{"compound": "Pd₅CdSe", "space_group": "P4/mmm, No. 123", "method": "MACE-MPA-0 (machine-learned potential)", "remark": "without LO-TO splitting", "highest zone-center phonon frequency [cm⁻¹]": 170}
{"compound": "Rb5NaSe3", "space_group": "P-62m", "method": "PBEsol", "remark": "without LO-TO splitting", "highest zone-center phonon frequency [cm⁻¹]": 235}
{"compound": "Ru4Ir3", "space_group": "R-3m", "method": "PET-OMat-S (machine-learned potential)", "remark": "without LO-TO splitting", "highest zone-center phonon frequency [cm⁻¹]": 231}
{"compound": "MnPdF4", "space_group": "Cmmm", "method": "MACE-MPA-0 (machine-learned potential)", "remark": "without LO-TO splitting", "highest zone-center phonon frequency [cm⁻¹]": 393}
{"compound": "BiTeCl", "space_group": "P6₃mc, No. 186", "system": "+1.6% biaxial strain parallel to (0001)", "method": "PBE+D3(BJ)", "remark": "without LO-TO splitting", "highest zone-center phonon frequency [cm⁻¹]": 188}
{"compound": "ZrSiC₂", "space_group": "P3m1, No. 156", "system": "-1.6% biaxial strain parallel to (0001)", "method": "PBEsol", "remark": "without LO-TO splitting", "highest zone-center phonon frequency [cm⁻¹]": 834}
{"compound": "ordered Hg₀.₂₅Cd₀.₇₅S₀.₇₅Se₀.₂₅", "space_group": "P3m1, No. 156", "method": "PBE", "remark": "without LO-TO splitting", "highest zone-center phonon frequency [cm⁻¹]": 275}
{"compound": "2H-CuInO₂", "space_group": "P6₃/mmc, No. 194", "method": "PBEsol", "remark": "without LO-TO splitting", "highest zone-center phonon frequency [cm⁻¹]": 714, "experiment": "CuInO2 (3-layer polytype, R-3m): highest zone-centre phonon = 678 cm⁻¹ (powder, Raman)"}